| Compound | Space group | Case | Theory | Remark | Result | observed |
|---|---|---|---|---|---|---|
| InAl2As2P | P3m1 | neutral In(P) center, 54-atom simulation cell | DFT-LDA | doubtful | net spin moment of the cell 0.500 μB; largest spin moment on one atom 0.041 μB | - |
| (100)-oriented MoWSi4 surface | Cmmm | 9.0 Å slab | GGA-PBEsol | - | density of states within about 0.2 eV of the Fermi level 0.453 states/eV per atom | - |
| HgZn3S2Se2 | P1 | - | HSE06@PBE | - | calculated band gap 1.7 eV | - |
| (11-20)-oriented Ca2PI surface | R-3m | 12.9 Å slab | DFT-LDA | - | ionization energy 4.1 eV | - |
| TiSnSe4 | C2/m | sheet, 1 layer | PBE+D3(BJ) | - | mean distance to the nearest neighbour 2.600 Å; height between the outermost atoms 3.178 Å; lattice constant a 3.594 Å; lattice constant b 6.551 Å | - |
| CsBi2 | Fd-3m | Cd(Bi) center, on 1 of 16 sublattice sites | GGA-PBEsol | - | lattice constant a 9.595 Å; mean distance from the doped site to its 6 nearest neighbours 3.381 Å; change in volume per atom -0.811 % | - |
| Sb2S3 | - | sheet | HSE06@PBE | - | calculated band gap 1.7 eV | - |
| Mg2CdHg2S5 | I-4m2 | - | DFT-LDA | - | volume 23 Å³/atom | - |
| (11-20)-oriented Al5AsSb4 surface | R3m | 8.6 Å slab | PBE+D3(BJ) | - | calculated band gap 0.8 eV | - |
| InGaP2 | P3m1 | - | HSE06@PBE | - | calculated smallest direct gap 1.412 eV | Ga0.5In0.5P (alloy, F-43m): band gap = 1.9 eV (298 K, direct, random alloy (disordered Ga/In)) |
| TaMoSe4 | P-6m2 | - | optB88-vdW | - | density of states within about 0.4 eV of the Fermi level 0.372 states/eV per atom | - |
| (100)-oriented TaMo surface | Cmmm | 9.7 Å slab | GGA-PBEsol | doubtful: it includes the strain energy of another functional's geometry | surface energy 3.5 J/m2 | - |
| Fe4SnSi3 | R3 | - | GGA-PBE | - | lattice constant a 6.493 Å; lattice constant c 8.273 Å; density 7.032 g/cm³; mean distance to the nearest neighbour 2.352 Å; mean distance from Sn to its 13 nearest neighbours 2.719 Å | - |
| (11-20)-oriented AuSbTe2 surface | R3m | 8.3 Å slab | GGA-PBE | - | surface energy 0.3 J/m2 | - |
| hafnium titanate (HfTiO4) | Pc | (010) face, 9.9 Å slab | DFT-LDA | doubtful: it includes the strain energy of another functional's geometry | surface energy 1.9 J/m2 | - |
| orthorhombic lanthanum dititanate | Cmc21 | neutral O(i) center, vs. pure elements, 44 atoms/cell | GGA-PBEsol | - | defect formation energy 1.0 eV | - |
| SnSiC2 | P3m1 | - | PET-OMAD-S (machine-learned potential) | without LO-TO splitting | top optical phonon 827 cm-1 | - |
| CuBiSCl2 | Cmcm | - | GGA-PBE | - | energy of formation -0.6 eV/atom | - |
| (110)-oriented VFeCoAl surface | F-43m | 4.0 Å slab | DFT-LDA | - | surface energy 2.6 J/m2 | - |
| HfTa2C3 | I4/mmm | - | GGA-PBE | - | density of states within about 0.2 eV of the Fermi level 0.281 states/eV per atom | - |
| InBi | P4/nmm | (100) surface, 7.5 Å film | WC | - | work function 4.1 eV | - |
| (11-20)-oriented NiAs-type zirconium monotelluride surface | - | 3.7 Å slab | GGA-PBE | - | surface energy 0.7 J/m2 | - |
| ZrV2CN2 | P3m1 | (11-20) surface, 4.5 Å film | r²SCAN | - | work function 3.5 eV | - |
| SnSi2Ge3 | P3m1 | neutral Sn(Si) center (site 1 of 2), 24-atom simulation cell | r²SCAN | - | mean outward shift of the defect site's first shell of neighbours 0.152 Å; largest shift of a host atom 0.217 Å | - |
| aluminium arsenide (AlAs) | - | - | HSE06@PBE | - | calculated band gap 2.1 eV | band gap = 2.16 eV (approximate) |
| niobium(II) sulfide (NbS) | P-6m2 | (11-20) face, 8.2 Å slab | r²SCAN | - | density of states within about 0.2 eV of the Fermi level 0.783 states/eV per atom | - |
| (0001)-oriented 4H-germanium surface | - | 6.6 Å slab, dangling bonds saturated with H | HSE | - | calculated smallest direct gap 1.459 eV | - |
| 2H-tungsten(IV) sulfide | P63/mmc | two-dimensional structure, 1 monolayer | DFT-LDA | - | ionization energy 6.0 eV | WS2 (R3m): ionisation energy = 5.74 eV (film, 1 layer) |
| Zn3GaBN4 | Cc | - | SCAN | - | hole mass (harmonic mean over directions) 0.953 m_e | - |
| Zr3CN | R32 | neutral V(C) center, vs. pure elements, 30 atoms/cell | GGA-PBE | doubtful: it includes the strain energy of another functional's geometry | defect formation energy 1.5 eV | - |
| Co2Ni2Si7Ge | Fmm2 | Cu substituting for Si (site 1 of 5), 1 in 14 | GGA-PBE | - | lattice constant a 7.657 Å; lattice constant b 7.673 Å; lattice constant c 10.90 Å; mean distance from the doped site to its 4 nearest neighbours 2.449 Å; change in volume per atom 0.100 % | - |
| Pt2Pd2GeSi3 | Pm | - | r2SCAN+rVV10 | doubtful: it includes the strain energy of another functional's geometry | energy of formation -0.6 eV/atom | - |